Simulation summary

According to r2SCAN meta-GGA, a (100)-oriented gallium(III) antimonide surface (I$\bar{4}$m2) (11.1 Å film) has a workfunction of 4.5 eV. In the lab, GaSb (F-43m) shows a work function of 4 eV (single crystal, (100) face, p-type).

At the DFT (PBE) level, Bi substituting for Ti (site 1 of 2) in ZrTi3O8 (Cmmm) (1 in 6) shows a calculated HOMO-LUMO gap of 0.000 eV.

According to DFT (PBE), CuRh (P$\bar{6}$m2) has a lattice parameter a of 2.666 Å, a length of lattice vector c of 4.316 Å, a crystal density of 10.40 g/cm^3, an avg. NN distance r$_{NN}$ of 2.651 Å and a mean bond length at the Cu site for 12-fold coordination of 2.658 Å.

At the PBE+D3(BJ) level, a 2D sheet of ordered In$_{0.5}$Ga$_{0.5}$S (R3m) (2 layers) shows a cleavage energy E$_{cl}$ of 0.3 J/m^2.

According to HSE06 hybrid DFT, a (11$\bar{2}$0)-oriented ordered Li$_{2}$S$_{0.5}$Se$_{0.5}$ surface (R$\bar{3}$m) (6.2 Å film) has a calculated min. direct gap of 3.871 eV.

According to DFT (PBE), a 2D sheet of ordered Hf$_{0.5}$Zr$_{0.5}$Se$_{3}$ (Pm) (2 layers) has a workfunction of 5.4 eV.

At the vdW-DF2 level, neutral hydrogen in an interstitial position in Cu$_{2}$Ir (P$\bar{3}$m1) (under -1.5% of biaxial strain in the (0001) plane ({111} on the underlying cubic axes), 27-atom cell, Cu-rich) (remark: doubtful: it includes the strain energy of another functional's geometry) shows a formation enthalpy of 0.9 eV.

According to MACE-MPA-0 (machine-learned potential), anti-NiAs-type niobium(III) nitride has a volume per atom of 11 Å³ per atom. Experiment gives it a volume of 10.55 Å³/atom (diffraction).

At the DFT (PBE) level, a (001)-oriented Sn$_{2}$CuAu surface (Pnnm) (4.4 Å film) shows an avg. NN distance r$_{NN}$ of 2.681 Å, a slab thickness between the outermost nuclei of 2.464 Å and a minimum nearest-neighbour distance of 2.661 Å.

At the DFT (PBEsol) level, a (0001)-oriented 1T-MnLi$_{2}$O$_{2}$ surface (5.2 Å film) shows a magnetic moment of 1.0 μ_B/atom.

At the revTPSS level, SnPbSi4C5Ge (Pm) (remark: doubtful) shows a DOS within ~0.4 eV of E$_{F}$ of 0.129 states/eV per atom.

According to DFT (PBEsol), a (10$\bar{1}$0)-oriented Al$_{4}$Li$_{5}$ surface (P$\bar{3}$m1) (3.8 Å film) has a surface energy γ of 0.9 J/m^2.

According to PBE+D3(BJ), a 2D sheet of AlPN$_{2}$ has a conduction band minimum below the vacuum level of 4.7 eV.

At the DFT (PBE) level, a (010)-oriented NiHfGeSi surface (P2$_{1}$/m) (7.3 Å film) shows a workfunction of 4.4 eV.

According to vdW-DF-cx, TiW3 (Fm-3m) (remark: doubtful: it includes the strain energy of another functional's geometry) has a ΔH$_{mix}$ from the Im$\bar{3}$m end members W and Ti of -106.6 meV atom⁻¹.

According to r2SCAN meta-GGA, the (001) surface of Na4SnS4 (P-421c) (10.4 Å film) has a calculated E$_{g}$ of 2.6 eV. Experimentally, bulk Na4SnS4 (tetragonal, second modification) has a band gap of 3.25 eV.

According to PW91, lanarkite (Pb$_{2}$SO$_{5}$) has a hole effective mass m$_{h}$* harmonically averaged over directions of 2.124 m0.

According to PBEsol+D3(BJ), a bromine atom occupying a selenium lattice site (site 2 of 3) in ordered GaTe$_{0.25}$Se$_{0.75}$ (P3m1) (1 in 12) has a calculated HOMO-LUMO gap of 0.000 eV.

At the DFT (PBE) level, a (100) film of TaAl3 (about 8 Å thick, with Cu for the outermost Al) shows a workfunction of 4.3 eV.

According to r2SCAN meta-GGA, Ta substituting for V in C15 HfV2 (Fd-3m) (1 in 16) (remark: doubtful) has a DOS within ~0.4 eV of E$_{F}$ of 1.598 states/eV per atom.

According to HSE06@PBE, a 2D sheet of MoWS$_{2}$Se$_{2}$ (Cm) (2 layers) has a calculated E$_{g}$ of 1.8 eV. In the lab, MoWS2Se2 (alloy, P63/mmc) shows an optical gap of 1.74 eV (nanostructure, UV-Vis absorbance).

At the SevenNet-l3i5 (machine-learned potential) level, a neutral O interstitial in BaCaNb2O6 (Amm2) (30-atom cell, from the pure elements) shows a formation enthalpy of -2.2 eV.

At the PET-OMAD-S (machine-learned potential) level, ordered Sn$_{0.0625}$Ge$_{0.3125}$Si$_{0.625}$ (P1) shows a longitudinal sound velocity v$_{l}$ (polycrystalline) of 6.041 km/s, a v$_{t}$ (polycrystal) of 3.435 km/s and a θ$_{D}$ from the mean sound velocity of 408.6 K.

According to PBE+D4, the (11-20) surface of CsRbH2 (R-3m) (4.3 Å film) (remark: doubtful: it includes the strain energy of another functional's geometry) has a surface energy γ of 0.3 J/m^2.

According to PBE+D3(BJ), neutral antisite nitrogen on the aluminum sublattice (next to 1 C and 3 N) in Al$_{6}$C$_{3}$N$_{2}$ (R$\bar{3}$m) (33-atom cell) has a calculated max. energy gap near E$_{F}$ of 0.891 eV and a calculated HOMO-LUMO gap of 0.891 eV.

At the DFT (PBEsol) level, LaGe$_{2}$TaO$_{8}$ (I$\bar{4}$m2) shows an average electron effective mass of 0.43 m0.

According to r2SCAN+D3(BJ), a 2D sheet of TiHfSe$_{2}$Te$_{2}$ (Pm) (1 layer) has an E$_{f}$ of -1.1 eV atom⁻¹.

According to DFT (PBE), W$_{3}$GeSi$_{5}$ (Cm) has a DOS within ~0.4 eV of E$_{F}$ of 0.160 states/eV per atom.

At the rev-vdW-DF2 level, a 2D sheet of GeSb$_{2}$Se$_{2}$Te$_{2}$ (R3m) (1 layer) shows an avg. NN distance r$_{NN}$ of 2.895 Å, a separation of the outermost nuclei along the surface normal of 10.79 Å and a lattice parameter a of 4.116 Å.

At the PBEsol+D3(BJ) level, Si substituting for Sb in AuSb2 (Pa-3) (1 in 16) shows a DOS within ~0.4 eV of E$_{F}$ of 0.403 states/eV per atom.

At the PBE+D3 level, a (100)-oriented Al$_{2}$Ga$_{2}$InSb$_{5}$ surface (Imm2) (4.5 Å film) shows an ionization energy of 4.9 eV.

According to MACE-MPA-0 (machine-learned potential), SnPb$_{2}$Se$_{3}$ (P$\bar{3}$m1) has an E$_{f}$ of -0.5 eV atom⁻¹.